Simulation summary

formula & symmetry & case & method & remark & formation energy per atom [eV/atom] & measured \\
\hline
PdSeS & Pca2$_{1}$ & - & optB88-vdW & doubtful: it includes the strain energy of another functional's geometry & -0.2 & - \\
InSbSe3 & R3m & - & rVV10 & - & -0.4 & - \\
half-Heusler yttrium platinum bismuthide & - & - & MACE-MPA-0+D3(BJ) (machine-learned potential) & - & -1.0 & - \\
WMo$_{3}$S$_{5}$Se$_{3}$ & Pm & - & DFT-LDA & doubtful: it includes the strain energy of another functional's geometry & -0.9 & - \\
Cs2SiCl6 & Fm-3m & - & SevenNet-l3i5 (machine-learned potential) & - & -1.6 & - \\
Sb$_{4}$AsPS$_{4}$ & Cm & - & DFT (PBEsol) & - & -0.2 & - \\
CrB-type scandium monosilicide & Cmcm & - & PET-MAD-S 1.6 (machine-learned potential) & - & -0.9 & - \\
Al2CO & R3m & - & SevenNet-l3i5 (machine-learned potential) & - & -1.1 & - \\
NaLiAg$_{2}$Cl$_{4}$ & Pmm2 & - & DFT (PBEsol) & - & -1.1 & - \\
theta-alumina & C2/m & - & PBE+D3 & doubtful: it includes the strain energy of another functional's geometry & -3.1 & Al2O3 (phase not stated): formation enthalpy = -1669.8 kJ/mol (298 K) \\
CsCl-type thallium iodide & - & - & DFT (PBEsol) & - & -0.7 & TlI (Cmcm): formation enthalpy = -123.8 kJ/mol (298 K) \\
rhombohedral bismuth selenide & R$\bar{3}$m & - & DFT (PBE) & doubtful: it includes the strain energy of another functional's geometry & -0.4 & formation enthalpy = -33.9 kcal/mol, or -0.294 eV/atom (298 K, vapour pressure) \\
CsRb$_{3}$Pd$_{2}$Bi$_{2}$As$_{2}$ & Amm2 & - & DFT (PBE) & - & -0.4 & - \\
Zn$_{3}$TeO$_{2}$ & Cmc2$_{1}$ & - & MACE-MPA-0 (machine-learned potential) & - & -1.1 & - \\
tantalum ditelluride & P6$_{3}$mc & nanosheet, 1-layer-thick film & DFT-LDA & doubtful: it includes the strain energy of another functional's geometry & -0.2 & - \\
PbGa$_{2}$O$_{4}$ & Ama2 & - & DFT (PBEsol) & - & -1.7 & - \\
GaAlAsSb & R3m & - & DFT (PBEsol) & - & -0.2 & - \\
TiPdSi2 & P21/m & - & DFT (PBEsol) & doubtful: it includes the strain energy of another functional's geometry & -0.6 & - \\
NbCrC & P4/nmm & - & DFT (PBEsol) & - & -0.4 & - \\
Ba$_{4}$Mg$_{2}$In$_{2}$SiGe$_{3}$ & Fmm2 & - & revPBE+D3(BJ) & doubtful: it includes the strain energy of another functional's geometry & -0.4 & - \\
Ga$_{3}$AsP$_{2}$ & Cc & - & PET-OMat-S (machine-learned potential) & - & -0.4 & - \\
In6As3Sb2P & P31m & - & DFT (PBEsol) & - & -0.1 & - \\
TaAsP & C2/m & - & r2SCAN+rVV10 & doubtful: it includes the strain energy of another functional's geometry & -0.6 & - \\
α-silicon nitride & P31c & - & DFT (PBEsol) & doubtful: it includes the strain energy of another functional's geometry & -1.2 & formation enthalpy = -828.7 kJ/mol (powder, 298.15 K, fluorine combustion calorimetry) \\
AgCuAl2 & R3m & - & SevenNet-0 (machine-learned potential) & - & 0.0 & - \\
GaBiO$_{3}$ & R3c & - & DFT (PBEsol) & doubtful: it includes the strain energy of another functional's geometry & -1.6 & - \\
Ba2TiRuO6 & P4/mmm & - & MACE-MPA-0 (machine-learned potential) & - & -2.5 & - \\
rock-salt zinc oxide & Fm$\bar{3}$m & - & r2SCAN meta-GGA & doubtful: it includes the strain energy of another functional's geometry & -1.6 & ZnO (zincite, P63mc): formation enthalpy = -348 kJ/mol (298 K) \\
InS & P63/mmc & - & MACE-MPA-0+D3(BJ) (machine-learned potential) & - & -0.6 & InS (Pnnm): formation enthalpy = -133.9 kJ/mol (298 K) \\
cubic vacancy-ordered double perovskite rubidium hexaiodostannate & - & - & DFT (PBEsol) & - & -1.1 & - \\
Sr$_{2}$MgIn$_{3}$Ag$_{2}$ & I4mm & - & DFT (PBEsol) & - & -0.2 & - \\
Ta$_{2}$WPtSi$_{2}$Ge$_{2}$ & Pm & - & AM05 & doubtful: it includes the strain energy of another functional's geometry & -0.1 & - \\